Calculated properties

crystal, space group, system, functional, remark, result, expt.
rutile TiO2 with 1 Al_Ti and 1 H_i per 8-f.u. cell, -, "lowest-energy configuration found, (110) film epitaxially strained to IrO2, space group P1, axes of the ideal rutile cell with a ≤ b", DFT (LDA), not checked against measurements, lattice parameter a 4.392 Å; lattice constant b 4.488 Å; c-axis length 3.140 Å; volume per formula unit 30.93 Å³; maximum deviation of the cell angles from 90° 0.7 deg, -
wurtzite-structure ZnO with 66.7% of its cation sites occupied by Mg, -, "(0001) film, equibiaxial strain +1%, one SQS realization, cell contents Mg32Zn16O48", DFT (r2SCAN), not checked against measurements, lattice parameter a 3.296 Å; unit-cell parameter c 5.055 Å, -
B11 TiAu, P4/nmm, -, DFT (PBEsol), -, lattice parameter a 3.307 Å; c-axis length 6.010 Å, "a = 3.33 Å (TiCu type (B11), room-temperature phase)"
"Al- and Ta-codoped o-HfO2 (Pca2₁), Al at 3.12% and Ta at 3.12% of the cation sublattice", -, "σ = 0, single SQS configuration, Hf30AlTaO64", DFT (PBEsol), not checked against measurements, lattice parameter a 5.227 Å; b 5.001 Å; unit-cell parameter c 5.031 Å, -
wurtzite ZnS with Mg on 8.33% of the cation sites, -, "stress-free, one quasi-random Zn44Mg4S48 cell", DFT (PBEsol), not checked against measurements, lattice parameter a 3.801 Å; unit-cell parameter c 6.231 Å, -
wurtzite ZnO co-doped with Na (4.17% of cation sites) and B (4.17% of cation sites), -, "σ = 0, single SQS configuration, Zn44Na2B2O48", r2SCAN+rVV10, not checked against measurements, lattice parameter a 3.203 Å; unit-cell parameter c 5.168 Å, -
(11-20)-oriented 180° domain wall in Al0.708Sc0.292N with the wurtzite structure, -, "armchair inversion domain boundary, single random configuration of 240 sites", r2SCAN+rVV10, -, a-axis lattice constant of the single-domain state 3.239 Å; unit-cell edge c of a single domain 5.006 Å, -
wurtzite Al0.75Sc0.25N with hafnium substituted on 6.25% of cation sites and a compensating cation-vacancy concentration of 2.08% of cation sites, -, "σ = 0, single SQS configuration, Al32Sc12Hf3N48", DFT (r2SCAN), not checked against measurements, lattice parameter a 3.276 Å; unit-cell parameter c 4.942 Å, -
Ruddlesden-Popper Sr2TiO4, -, "(001) film at 0% biaxial strain, space group I4/mmm, the ideal Ruddlesden-Popper cell's axes a ≤ b", DFT (LDA), not checked against measurements, "lattice parameter a 3.834 Å; lattice constant b 3.834 Å; c-axis length 12.378 Å; volume per formula unit 90.99 Å³; ⟨B–X–B⟩ angle (B = octahedral cation, X = bridging anion) 180.0 deg", -
polar orthorhombic (Pca21) HfO2 with Y on 6.25% of the cation sites and compensating vacancies on 1.56% of the O sites, -, "(111) film, equibiaxial strain +1%, one SQS realization, cell contents Hf30Y2O63", DFT (r2SCAN), not checked against measurements, lattice parameter a 5.280 Å; b 5.068 Å; unit-cell parameter c 5.109 Å, -
wurtzite GaN with hafnium substituted on 6.25% of cation sites and a compensating cation-vacancy concentration of 2.08% of cation sites, -, "σ = 0, single SQS configuration, Ga44Hf3N48", r2SCAN+rVV10, not checked against measurements, lattice parameter a 3.205 Å; unit-cell parameter c 5.188 Å, -
"wurtzite AlN with In on 25% of the cation sites, with the dopants filling whole columns along c", -, "stress-free, Al36In12N48 cell", r2SCAN+rVV10, not checked against measurements, lattice parameter a 3.209 Å; unit-cell parameter c 5.153 Å, -
rock-salt ScSb, Fm-3m, -, RPBE, "without dispersion, so weakly bound layers or chains may lie too far apart", lattice parameter a 5.946 Å, a = 5.859 Å (diffraction)
wurtzite ZnO with S on 2.08% of the anion sites, -, "stress-free, Zn48O47S cell", DFT (r2SCAN), not checked against measurements, lattice parameter a 3.246 Å; unit-cell parameter c 5.233 Å, -
wurtzite-structure GaN with 16.7% of its cation sites occupied by In, -, "(0001) film, equibiaxial strain -3%, one SQS realization, cell contents Ga40In8N48", DFT (PBEsol), not checked against measurements, lattice parameter a 3.144 Å; unit-cell parameter c 5.359 Å, -
wurtzite AlN with silicon substituted on 6.25% of cation sites and a compensating cation-vacancy concentration of 2.08% of cation sites, -, "(0001) film, equibiaxial strain -2%, one SQS realization, cell contents Al44Si3N48", DFT (r2SCAN), not checked against measurements, lattice parameter a 3.036 Å; unit-cell parameter c 5.024 Å, -